DFT results

1. AgAlCu2 (F-43m): PET-MAD-S 1.6 (machine-learned potential) average volume per atom 13.6 Å3/atom
2. C2Hf5N3 (R-3m): vdW-DF-C09 average volume per atom 11.8 Å3/atom
3. BO4V (I-4), under 6 GPa pressure: PET-OMat-S (machine-learned potential) average volume per atom 11.8 Å3/atom
4. NbP2Ta (Imm2), -1.6% (001) biaxial strain: PBE lattice parameter a 3.278 Å, b 3.293 Å, c 11.62 Å, density 8.892 g cm⁻³, average nearest-neighbor distance ⟨d_NN⟩ 2.522 Å, minimum first-shell coordination distance d_min of P 2.521 Å
5. carborundum (SiC) (P6_3/mmc), -1% axial strain in the [11-20] direction: non-SCC DFTB (tight binding) (remark: without LO-TO splitting) highest-frequency Γ mode without LO–TO splitting 1037 cm^-1; vs measured: unstrained SiC (3-layer polytype, F-43m): highest zone-centre phonon = 795 cm⁻¹ (Raman)
6. PbSi4C7 (P-6): HSE06@PBE calculated band gap 0.73 eV
7. Bi2STe2 (R-3m), -0.8% (0001) biaxial strain: HSE06 calculated min. direct gap 0.516 eV; vs measured: unstrained Bi2STe2 (R-3m): band gap = 0.22 eV (polycrystal, from the Seebeck coefficient against temperature)
8. CdMnO2 (R-3m), -1.2% biaxial strain in the (0001) plane: PBE avg. Fermi velocity v_F 2.350 10⁵ m/s, largest local magnetic moment (spin contribution) 4.293 μ_B, E(ε) − E(0) 2.486 meV atom⁻¹, average in-plane stress (tensile positive) -2.538 GPa
9. CGe4Si5 (I-4m2), +2% (001) biaxial strain: PBE out-of-plane strain normal to (001) -1.449 %
10. WCu (Pm-3m): PBEsol density 15.20 g cm⁻³, average nearest-neighbor distance ⟨d_NN⟩ 2.599 Å, lattice parameter a 3.001 Å, shortest distance between tungsten and a neighbouring atom 2.599 Å
11. Ba2PbZrO6 (P4/mmm): r2SCAN density 7.261 g cm⁻³, average nearest-neighbor distance ⟨d_NN⟩ 2.278 Å, lattice parameter a 5.995 Å, c 4.258 Å, average Zr-site bond length (6 nearest neighbors) 2.096 Å
12. Ge4S2Se3Sn (R3m), -1% (10-10) biaxial strain: PBE E(ε) − E(0) 0.883 meV atom⁻¹, average in-plane stress (tensile positive) -0.561 GPa